Calculated properties

Compound & Symmetry & System & observed & Method & Remark & Result \\
\hline
wurtzite CdTe & P63mc & (10-10) surface plane, film thickness 15.9 Å & - & PBEsol & - & mean nearest-neighbour distance 2.768 angstrom; film thickness t from the outermost nuclear positions 13.72 angstrom; minimum interatomic distance 2.691 angstrom \\
orthorhombic Hf-Ta-Re compound HfTaRe & Imma & - & - & SevenNet-0 (machine-learned potential) & - & atomic volume 19 A^3/atom \\
rhombohedral GeMgN2 & R3m & - & GeMgN2 (Pna21): band gap 4.28 eV (film, optical transmittance) & r2SCAN+rVV10 & - & calculated largest spacing between adjacent energy levels near the Fermi level 0.619 eV; calculated highest occupied to lowest unoccupied eigenvalue gap 0.619 eV \\
rutile-type O2Si & - & N substituting for O, biaxial ε_∥ = +1% on (001), 12.5% N & - & PBEsol & doubtful & length of lattice vector c 2.693 angstrom \\
monoclinic GeP & C2/m & 2D sheet, 1-layer-thick film & - & HSE06@PBE & - & electron affinity (EA) 3.6 eV \\
L11 CuNi & - & neutral vacancy on the Cu sublattice, simulation box of 32 atoms & - & PBEsol & - & average outward displacement of the defect's nearest neighbors -0.034 angstrom; maximum atomic displacement in the host lattice 0.046 angstrom \\
orthorhombic Ta2NbSi6 (tantalum niobium silicide) & C222 & Zr substituting for Nb, substitution level 1/4 & - & PBEsol & - & DOS near E_F (about ±0.4 eV) 0.305 states/eV per atom \\
Ti4Si3Ge & Fmmm & - & - & PBE & - & lattice parameter a 7.311 angstrom; b 7.612 angstrom; length of lattice vector c 8.630 angstrom \\